Ge$_{3}$Si$_{3}$N$_{8}$ (No. 174), (0001) plane strained biaxially by -3%, remaining dimensions unchanged; GGA-PBEsol; calculated lowest direct bandgap 3.616 eV
MgZnO$_{2}$ (No. 156); GGA-PBE; calculated lowest direct bandgap 1.562 eV [experiment: MgZnO2 (alloy, P63mc): band gap 4.5 eV (film)]
GaAlAs$_{2}$ (No. 8), -1.6% axial strain in the [100] direction; GGA-PBEsol; calculated lowest direct bandgap 1.050 eV
rock-salt LiCl (Fm-3m); PBE0; calculated lowest direct bandgap 8.717 eV [experiment: band gap 9.5 eV (approximate, exciton absorption not clearly separated, optical absorption)]
Ge$_{4}$SnSiN$_{8}$ (No. 160), (0001) plane strained biaxially by +1%, remaining dimensions unchanged; r²SCAN; calculated lowest direct bandgap 1.995 eV
NbNO (No. 109), +1% axial strain in the [110] direction; HSE06@PBE; calculated lowest direct bandgap 2.862 eV [experiment: NbNO (P21/c): optical gap 2.1 eV (at an unstated temperature, on a film)]
perovskite-type RbNbO3 (Amm2); HSE; calculated lowest direct bandgap 4.349 eV
Sc$_{3}$Ga$_{3}$WO$_{12}$ (No. 146), at the lattice parameters of In$_{3}$Ga$_{3}$WO$_{12}$; revTPSS; calculated lowest direct bandgap 3.333 eV
Zr$_{3}$SSe$_{5}$, atomically thin sheet; HSE; calculated lowest direct bandgap 1.429 eV
HfTiO$_{4}$ (No. 113), under +2.25% shear between [100] and [001]; GGA-PBE; calculated lowest direct bandgap 2.404 eV
Pb$_{2}$HfTiO$_{6}$ (No. 225), +1.2% axial strain in the [110] direction; r²SCAN; calculated lowest direct bandgap 2.897 eV
Bi2O2Se (I4/mmm), -1.6% uniaxial strain along [001]; GW (G0W0@PBE); calculated lowest direct bandgap 2.036 eV
lithium niobate-type ZnGeO$_{3}$, +2% (10$\bar{1}$0) biaxial strain; HSE06@PBE; calculated lowest direct bandgap 2.674 eV
Zn$_{2}$CdO$_{3}$ (No. 36), (001) plane strained biaxially by +3%, remaining dimensions unchanged; GGA-PBEsol; calculated lowest direct bandgap 0.170 eV
CuAg$_{3}$Cl$_{4}$ (No. 215); B3LYP; calculated lowest direct bandgap 2.041 eV
CdF$_{2}$, atomically thin sheet, isotropic in-plane strain of +1%; GGA-PBE; calculated lowest direct bandgap 3.869 eV